| compound | space group | case | functional | remark | result | experiment |
|---|---|---|---|---|---|---|
| B2 RuV | - | - | DFT-LDA | - | volume 12.8 Å³ per atom | volume 13.50 Å³/atom (diffraction) |
| monoclinic Co4Pt4Si3Ge | Pm | - | r2SCAN meta-GGA | - | density of states within about 0.4 eV of the Fermi level 0.432 states/eV per atom; spin polarisation near the Fermi level -21.81 %; largest spin moment on one atom 1.479 μB | - |
| orthorhombic Sc3AsSeS | Imm2 | - | HSE06 hybrid DFT | - | calculated band gap 0.00 eV | - |
| hexagonal Fe6NbGe4Si2 | P6/mmm | - | HSE06 hybrid DFT | doubtful: this method may have relaxed the cell to another structure than the given one | energy of formation -0.08 eV per atom | - |
| FeCuGa2 | P4/mmm | - | DFT (PBEsol) | - | volume 12.4 Å³ per atom | - |
| rhombohedral NaRb4H5 | R-3m | - | SevenNet-0 (machine-learned potential) | - | shear modulus (Hill average) 3.41 GPa; Young's modulus (Hill average) 9.47 GPa; elastic constant C11 18.37 GPa; elastic constant C12 15.09 GPa; elastic constant C13 9.97 GPa; elastic constant C33 22.30 GPa | - |
| orthorhombic Cd3PbSeTe3 | Pmm2 | +1% biaxial strain in the (001) plane, other dimensions held | HSE06 hybrid DFT | - | calculated band gap 1.70 eV | - |
| tetragonal NiPd2TiGe2 | P-4m2 | - | r2SCAN meta-GGA | - | density of states within about 0.2 eV of the Fermi level 1.038 states/eV per atom | - |